First-principles data

Au2SbS2 in C2/m, #12 by a photodiode's simulation (drift-diffusion, with HSE06's gap and carriers and r²SCAN's spectrum) → bandwidth-efficiency product 0.00 GHz, quantum efficiency under 980 nm illumination 0.00 %
FeNi8 in I4/mmm by r2SCAN meta-GGA → bulk elastic modulus 219 GPa
scheelite CaWO4 by r2SCAN meta-GGA → volume 13.0 A^3/atom; vs measured: volume 13.03 Å³/atom (diffraction)
Cs5AgTi6Se27 in P31c, #159 by r²SCAN+rVV10 → shear modulus 10 GPa, tensile modulus 25 GPa